Computed values

When NbO2 [P21/c] is calculated with DFT-r2SCAN, the volume is 10.8 Å³ per atom. In the lab, NbO2 (I41/a) shows a volume of 11.71 Å³/atom (diffraction).
We ran DFT-r2SCAN on Fe6CoPt [P4/mmm] and found that its volume is 12.2 Å³ per atom.
We ran DFT-r2SCAN on RuAl2Sn4 [Cmcm] and found that its volume is 21.7 Å³ per atom.
When Ni2Pd7Sb [P4/nmm] is calculated with DFT-r2SCAN, the volume is 14.6 Å³ per atom.
We ran DFT-r2SCAN on Heusler ScAu2Al and found that its volume is 17.6 Å³ per atom.
We ran DFT-r2SCAN on FeIn4Si5 [P63/mmc] and found that its volume is 19.8 Å³ per atom.
When Gd2PdAuSe5 [P-4m2] is calculated with r²SCAN+rVV10, the volume is 24.2 Å³ per atom.
We ran r²SCAN+U on Zn6FeRhO9 [P63/mmc] and found that its volume is 11.5 Å³ per atom.
We ran DFT-r2SCAN on ZrSnGe [P21/m] and found that its volume is 24.4 Å³ per atom.
We ran r²SCAN+U on SrMnFe4O8 [P-31m] and found that its volume is 12.8 Å³ per atom.
When Cu2Hg2SnO5 [P-1] is calculated with r²SCAN+rVV10, the volume is 14.5 Å³ per atom.
When AuRhGe2S6 [Pc] is calculated with r²SCAN+rVV10, the volume is 20.9 Å³ per atom.
When TeS2 [P-3m1] is calculated with r²SCAN+rVV10, the volume is 24.5 Å³ per atom.
When KCuTe3 [P21/m] is calculated with r²SCAN+rVV10, the volume is 33.4 Å³ per atom.
When La2BeGeSiB [P63mc] is calculated with DFT-PBEsol, the volume is 18.5 Å³ per atom.
When Ni2WAl [Pm-3m] is calculated with DFT-r2SCAN, the volume is 12.5 Å³ per atom.
We ran DFT-HSE06 on Hf9Zr5Ge2O32 [P1] and found that its volume is 11.6 Å³ per atom.
When NiMoO3 [P21/m] is calculated with r²SCAN+U, the volume is 10.8 Å³ per atom.
When Sc2NbO5 [C2/m] is calculated with DFT-r2SCAN, the volume is 12.7 Å³ per atom.
When RhVOF4 [P-1] is calculated with r²SCAN+U, the volume is 13.1 Å³ per atom.
When CoNi2Ge2 [C2/m] is calculated with DFT-r2SCAN, the volume is 12.4 Å³ per atom.
When LaGa2P3 [P3m1] (non-spin-polarized) is calculated with r²SCAN+rVV10, the volume is 22.6 Å³ per atom.
When FeCo4Pt2Ga [Amm2] is calculated with DFT-r2SCAN, the volume is 12.6 Å³ per atom.
When Ir2WO6 [Pna21] is calculated with B3LYP, the volume is 11.2 Å³ per atom.